formula  symmetry  case  theory  volume [Å³ per atom]  lab value
Cs<sub>2</sub>LiAgCl<sub>6</sub>  No. 139  -  r²SCAN+rVV10  27  -
CuMo<sub>2</sub>Br<sub>3</sub>Cl<sub>4</sub>  No. 11  -  r²SCAN  29  -
CoRe<sub>2</sub>O<sub>8</sub>  No. 12  -  r²SCAN+rVV10  14  -
AlSb  No. 63  -  GGA-PBE  24  AlSb (F-43m): volume 28.86 Å³/atom (diffraction)
ThPt<sub>3</sub>B  No. 99  -  GGA-PBE  17  -
CuHgPS<sub>4</sub>  No. 33  -  r²SCAN+rVV10  20  -
RbAuCl<sub>3</sub>  No. 12  nonmagnetic calculation  r²SCAN+rVV10  28  -
CuMg<sub>2</sub>Mn<sub>3</sub>O<sub>8</sub>  No. 12  -  r²SCAN  11  -
Be<sub>3</sub>ReN<sub>4</sub>  No. 215  -  r²SCAN  9  -
Co<sub>3</sub>MnO<sub>6</sub>  No. 146  -  r²SCAN+U  9  -
Cs2NbSBr5  I4mm  -  HSE06  37  -
Ca<sub>2</sub>N  No. 166  -  r²SCAN  24  volume 24.02 Å³/atom (298 K, diffraction)
Zr<sub>2</sub>Cu  No. 189  -  r²SCAN  19  Zr2Cu (I4/mmm): volume 19.33 Å³/atom (diffraction)
Li<sub>3</sub>Ga  No. 166  -  GGA-PBE  16  -
LaCuP  No. 194  -  LDA  19  -
NaLi<sub>2</sub>Sb  No. 225  -  r²SCAN+rVV10  19  -
LiCo<sub>2</sub>Se<sub>2</sub>  No. 164  -  r²SCAN  18  -
Se4O8  I-4  -  r²SCAN+D4  21  Se4O8 (P42/mbc): volume 14.65 Å³/atom (173 K, diffraction)
Zr<sub>2</sub>CuZn<sub>3</sub>  No. 191  -  GGA-PBE  17  -
ZnSiTe3  Pcca  -  r²SCAN+rVV10  32  -
BaBeSi2O6  P21/c  -  r²SCAN  13  -
Ag2Hg3I8  P-42m  -  r²SCAN+D4  41  -
K<sub>3</sub>(CO<sub>3</sub>)F  No. 167  -  GGA-PBE  17  volume 16.27 Å³/atom (diffraction)
TlCdVO4  Cc  -  LDA  17  -
Cs<sub>2</sub>Al<sub>2</sub>As<sub>2</sub>O<sub>7</sub>  No. 164  -  r²SCAN  17  -
TlAuCl<sub>2</sub>  No. 67  -  r²SCAN  30  -
Fe5CoP2  P1  -  r²SCAN  11  -
Be2Al2O5  C2/c  -  r²SCAN  8  -
PbHgF<sub>3</sub>  No. 139  -  HSE06  18  -
Nb<sub>5</sub>CuP<sub>3</sub>  No. 38  -  r²SCAN  15  -
hulsite (Fe<sub>3</sub>O<sub>2</sub>(BO<sub>3</sub>))  -  -  r²SCAN+U  10  volume 9.95 Å³/atom (diffraction)
FeCoB  No. 46  -  r²SCAN  9  -